Compound  Space group  System  Functional  Remark  Result  experiment
YCo2Zn  R3m  -  PBEsol  -  bulk modulus 101 GPa  -
PuSb  Fm-3m  -  MGGAC  -  density of states within about 0.4 eV of the Fermi level 1.694 states/eV per atom; spin polarisation near the Fermi level 97.30 %; largest spin moment on one atom 5.048 μB  ordered moment = 0.75 μB (single crystal, for Pu, neutron diffraction)
beta-ZrSi  -  (100)-oriented surface, 11.2-Å-thick slab  r2SCAN  -  surface energy 2.4 J/m²  -
Sc2Zn2O5  P-3m1  (10-10)-oriented surface, 5.5-Å-thick slab  rigid-ion Morse (force field)  -  surface energy 1.0 J/m²  -
SrCl4  P-1  (100) surface, 20.3 Å film  PBEsol+D3(BJ)  -  ionization energy 7.2 eV  -
TaNbV2O10  P1  neutral O vacancy (site 8 of 10), 28-atom cell  HSE06  -  computed widest gap near the Fermi level 2.292 eV; computed gap between filled and empty levels 2.292 eV; net spin moment of the cell 2 μB; largest spin moment on one atom 0.798 μB  -
In3Al2Sb5  I-4m2  (100)-oriented surface, 6.8-Å-thick slab  HSE06  -  surface energy 0.5 J/m²  -
TiPd4Ni3Ge4  P-42m  -  MACE-MPA-0 (machine-learned potential)  -  formation energy -0.4 eV per atom  -
W3SnS7Se  P3m1  neutral S monovacancy (site 3 of 7), 36 atoms per supercell, pure elements as reference  rev-vdW-DF2  doubtful: it includes the strain energy of another functional's geometry  formation energy -1.4 eV  -
Ti2NbSb  -  (110) film, about 10 Å thick, orientation given in the ordered crystal's axes, with arsenic in place of the outermost antimony  HSE06  -  work function 4.1 eV  -
HgZn3Se2Te2  R3m  -  r2SCAN  -  computed gap between filled and empty levels 0.043 eV  -
RhSi3As2  P1  Pd dopant on a Rh site (site 2 of 2), 1 out of 6  r²SCAN-L  -  computed widest gap near the Fermi level 0.209 eV; computed gap between filled and empty levels 0.000 eV  -
MgLa2Rh4Si3  P-4m2  -  HISS  -  density of states within about 0.4 eV of the Fermi level 0.433 states/eV per atom  -
GaAl3As2Sb2  P-4m2  Sn dopant on a Ga site, 1 out of 4  r²SCAN+SOC  -  substitution energy 1.5 eV  -
LiCl2  P-1  neutral Cl-on-Li antisite defect, 24-atom supercell  HSE06  -  computed widest gap near the Fermi level 3.188 eV; computed gap between filled and empty levels 3.188 eV  -
Ag2O3  Fdd2  In dopant on an Ag site, dopant: In, 12.5%  DD-PBE0  -  computed widest gap near the Fermi level 1.041 eV; computed gap between filled and empty levels 1.041 eV  -
Rh2Co  P-3m1  (10-10)-oriented surface, 9.1-Å-thick slab  r2SCAN  -  mean distance to the nearest neighbour 2.521 Å; distance between the film's outermost nuclei 8.234 Å; shortest distance between two atoms 2.355 Å  -
NbV3Te8  R-3m  -  HSE06+D3(BJ)  doubtful: it includes the strain energy of another functional's geometry  formation energy -0.5 eV per atom  -
Sc5Pd4Au  P4/mmm  -  PBEsol  -  bulk modulus 122 GPa  -
Rb3FeO3  C2/m  N dopant on an O site (5-fold site), 1 out of 12  r2SCAN  -  net spin moment of the cell 1 μB; largest spin moment on one atom 3.674 μB  -
Sr2MgGa3Sn4  C222  -  PBEsol  -  density of states within about 0.4 eV of the Fermi level 0.381 states/eV per atom  -
In3NAsSb  Cm  neutral In monovacancy (site 2 of 3), 36 atoms per supercell, pure elements as reference  PBEsol  -  formation energy 1.5 eV  -
Tl2TiFCl4  P4/mmm  neutral F vacancy, 32-atom cell  HSE06  -  computed gap between filled and empty levels 2.188 eV; net spin moment of the cell 5 μB; largest spin moment on one atom 1.151 μB  -
Ta2Al  I4/mcm  (101)-oriented surface, 17.8-Å-thick slab  WC  -  work function 4.0 eV  -
teepleite (Na2H4BO4Cl)  -  -  GW (G₀W₀@r²SCAN)  -  computed band gap 8.1 eV  -
MgZrRhNi  F-43m  neutral Rh-on-Zr antisite defect, 32 atoms per supercell, pure elements as reference  MS0  -  formation energy 1.8 eV  -
DyCuSi  P63/mmc  (11-20)-oriented surface, 4.1-Å-thick slab  PBEsol  -  work function 3.8 eV  -
TiRuIrAl  F-43m  (110) surface, 8.5 Å film  LDA  doubtful: it includes the strain energy of another functional's geometry  surface energy 2.9 J/m²  -
TiTa2NbMo4  R-3m  (11-20)-oriented surface, 9.0-Å-thick slab  PBEsol  -  work function 4.6 eV  -
VMo4GeSi2  C2/c  Al substituting for Ge, 1 in 4  r²SCAN+SOC  doubtful: it includes the strain energy of another functional's geometry  substitution energy -0.5 eV  -
FrLiHgSe2  I-4m2  (100)-oriented surface, 8.8-Å-thick slab  PBEsol  -  surface energy 0.4 J/m²  -
CuInSn2  P4/mmm  -  HSEsol  -  computed band gap 0.0 eV  -